Computed values

AsGa2AlN4 (P-4m2), at 9 GPa by PBEsol => change in volume -4.878 %
alpha-N4Si3, -0.8% uniaxial strain parallel to [11-20] by GLLB-SC => theoretical band gap 7.38 eV [experimental value: unstrained N4Si3 (P31c): optical gap 5.6 eV (powder, diffuse reflectance edge)]
CoFeMnPt (P4mm), under biaxial strain of -2.4% in the (100) plane by PBEsol (remark: doubtful) => volume 12.2 Å³ per atom
ScTeCl, sheet, +2% biaxial strain in its plane by PBEsol (remark: doubtful) => electron affinity 3.78 eV
NbW (Cmme) by r²SCAN => density of states within about 0.2 eV of the Fermi level 0.641 states/eV per atom
BiCs2F6In (Fm-3m) by LDA => hole mass (harmonic mean over directions) 0.251 m_e
Li3PS4 (I-42m), +2% uniaxial strain parallel to [110] by PBEsol (remark: doubtful) => mean electron mass 1.19 electron masses
MoTaTe4 (P-3m1) by revPBE (remark: doubtful) => density of states within about 0.4 eV of the Fermi level 0.422 states/eV per atom
Ge2PbSi (R3m) by PBEsol => volume 26.0 Å³ per atom
CrHf3N7Nb3 (Cm), under biaxial strain of +1.5% in the (010) plane by SevenNet-0 (machine-learned potential) => energy relative to the unstrained cell 5.893 meV/atom, mean in-plane stress, positive in tension 5.683 GPa
Nb6AlSiC4 (P-6m2) by PBE => density of states within about 0.4 eV of the Fermi level 0.373 states/eV per atom
S2Se2TaW (P3m1), under biaxial strain of -0.8% in the (0001) plane by PBE+D3(BJ) => volume 19.0 Å³ per atom
sulvanite Cu3VS4 (P-43m) by PBE => lowest optical phonon at the zone centre (negative if imaginary) 91.40 cm⁻¹, mean electronic relative permittivity 7.143, long-wavelength refractive index (mean over directions) 2.673, birefringence (extraordinary less ordinary index) 0.000
MgO2Zn (P3m1), under biaxial strain of -0.8% in the (0001) plane by PBE => volume 12.2 Å³ per atom
GeLaO7SiY (P1), under biaxial strain of +3.6% in the (010) plane, other dimensions fixed by PBEsol => theoretical smallest direct gap 4.054 eV
CuAu-ordered GaInSb2 by r²SCAN => energy relative to the C222 structure -236.1 meV/atom
AsLiMn2O6 (Cmm2) by PBE+U => energy of formation -1.62 eV per atom
Li2MgSi2O6 (R-3), at 12 GPa by PBE => hole mass (harmonic mean over directions) 2.027 m_e
SnZnS2 (P-6m2) by r²SCAN+rVV10+SOC (remark: doubtful) => hole mass (harmonic mean over directions) 0.506 m_e
MoSSe (P63mc) by LDA => theoretical band gap 0.61 eV [experimental value: MoSSe (Janus 1H monolayer, P3m1): optical gap 1.75 eV (monolayer, 77 K, photoluminescence)]
InN4Sc3 (C2/m), under biaxial strain of -1.5% in the (001) plane, other dimensions fixed by LDA => mean electron mass 0.45 electron masses
O8SiSn3 (Cmmm), ordered Pmmm structure with 50% unlike-atom pairs by LDA (remark: doubtful: it includes the strain energy of another functional's geometry) => energy of formation -2.20 eV per atom
Co4In9Y11 (Cmmm) by PBE => energy of formation -0.46 eV per atom
AgAl2Cu2 (R3m) by SevenNet-l3i5 (machine-learned potential) => volume 14.6 Å³ per atom